{"formula": "C2 Si1 Ti1", "sg": "P6_3mc, No. 186", "xc": "r2SCAN", "calculated band gap [eV]": 1.43}
{"formula": "Cd3 Mn2 Te5", "sg": "R-3m, No. 166", "case": "ferromagnetic order", "xc": "HSE06", "calculated band gap [eV]": 0.00}
{"formula": "Cl3 Cr1", "case": "ultrathin sheet, ε_biax = -1.5% in plane", "xc": "HSE06", "calculated band gap [eV]": 3.88}
{"formula": "La2 O7 Ti1 Zr1", "sg": "Cmc2_1, No. 36", "case": "uniaxial strain ε = +1% along [100]", "xc": "LDA", "calculated band gap [eV]": 2.83}
{"formula": "Nb1 O6 Sr2 Ti1", "sg": "P4/mmm, No. 123", "case": "+3% (001) biaxial strain, out-of-plane dimension fixed", "xc": "PBEsol", "calculated band gap [eV]": 0.00}
{"formula": "Bi1 In1 Se2 Te1", "sg": "R3m, No. 160", "xc": "GW (G0W0@PBE)", "calculated band gap [eV]": 0.65}
{"formula": "Co1 Ni1 Sb2 Si2", "sg": "R3m, No. 160", "case": "in the CoNiSi2As2 lattice", "xc": "PBE", "calculated band gap [eV]": 0.00}
{"formula": "ordered In0.5Ga0.5P0.5Sb0.5", "sg": "Cm, No. 8", "case": "uniaxial strain ε = -2.4% along [001]", "xc": "PBEsol", "calculated band gap [eV]": 0.00}
{"formula": "ordered Ba0.5Ca0.5Mg2Sb2", "sg": "P2/m, No. 10", "xc": "HSE06", "calculated band gap [eV]": 1.32}
{"formula": "Se1 Sr1", "sg": "Fm-3m, No. 225", "case": "in the SrTe lattice", "measured": "unstrained Se1 Sr1 (NaCl structure, Fm-3m): band gap = 3.81 eV (2 K, indirect, X-Gamma)", "xc": "HSE06@PBE", "calculated band gap [eV]": 3.10}
{"formula": "anti-K2NiF4-type Ba4Bi2O", "xc": "HSE06@PBE", "calculated band gap [eV]": 1.06}
{"formula": "hcp Ru", "case": "-2.4% (10-10) biaxial strain, out-of-plane dimension fixed", "measured": "unstrained Ru (P63/mmc): band gap = 0 eV (a metal, no gap)", "xc": "PBE", "calculated band gap [eV]": 0.00}
{"formula": "SI2", "sg": "P42/mnm", "xc": "LDA", "calculated band gap [eV]": 0.87}
{"formula": "C3 Si1", "sg": "P3m1, No. 156", "case": "shear strain of +1.2% between the [0001] and [1-100] directions", "xc": "GFN1-xTB (tight binding)", "calculated band gap [eV]": 1.67}
{"formula": "2H-MoTe2", "measured": "band gap = 1.0 eV (single crystal, resistivity versus temperature)", "xc": "HSE06@PBE", "calculated band gap [eV]": 1.09}
{"formula": "Al2 N4 Sc1 Y1", "sg": "Cm, No. 8", "xc": "PBEsol", "calculated band gap [eV]": 0.95}
{"formula": "ordered Sn0.5Si0.5O2", "sg": "P2, No. 3", "xc": "PBE+D3(BJ)", "calculated band gap [eV]": 2.26}
{"formula": "O6 Pb2 Sn1 Ti1", "sg": "Pmm2, No. 25", "xc": "HSE06", "calculated band gap [eV]": 3.10}
{"formula": "As2 Ge2 Te5", "sg": "P3m1, No. 156", "xc": "HSE06", "calculated band gap [eV]": 0.00}
{"formula": "Al6 As3 N1 P2", "sg": "P31m, No. 157", "xc": "PBE", "calculated band gap [eV]": 0.72}
{"formula": "ordered Ge2.5Sn0.5N4", "sg": "I-4, No. 82", "xc": "PBE0@PBE", "calculated band gap [eV]": 3.43}
{"formula": "ordered In0.25Ga0.25Al0.5P", "sg": "Pm, No. 6", "xc": "TPSS", "calculated band gap [eV]": 1.42}
{"formula": "Bi3Sb3SeS2Te6", "case": "sheet", "xc": "GLLB-SC", "calculated band gap [eV]": 1.55}
{"formula": "O4 Se1 Sn1", "sg": "Pnma, No. 62", "case": "in the SnSO4 lattice", "xc": "HSE06@PBE", "calculated band gap [eV]": 3.96}
{"formula": "wurtzite SnC", "sg": "P6_3mc, No. 186", "xc": "GW (G0W0@PBE)", "calculated band gap [eV]": 1.23}
{"formula": "Fe1 Li1 O4 P1", "sg": "I-4, No. 82", "xc": "PBE", "remark": "doubtful", "calculated band gap [eV]": 0.31}
{"formula": "B12PbSn", "sg": "P4/mmm", "xc": "HSE06", "calculated band gap [eV]": 1.33}
{"formula": "Ge5 Si9", "sg": "Imm2, No. 44", "case": "shear strain of +2.25% between the [100] and [001] directions", "xc": "LDA", "calculated band gap [eV]": 0.18}
{"formula": "rutile GeO2", "case": "uniaxial strain ε = +0.8% along [100]", "measured": "unstrained GeO2 (rutile, P42/mnm): band gap = 4.6 eV", "xc": "GLLB-SC", "calculated band gap [eV]": 2.94}
{"formula": "LaPt2GeSn", "sg": "Pmm2", "xc": "LDA", "calculated band gap [eV]": 0.00}
{"formula": "S2 Se4 Sn3", "sg": "R3, No. 146", "case": "at p = 2 GPa", "xc": "LDA (VWN)", "calculated band gap [eV]": 0.21}
{"formula": "B2 Te5", "sg": "I4/m, No. 87", "xc": "HSE06", "calculated band gap [eV]": 1.12}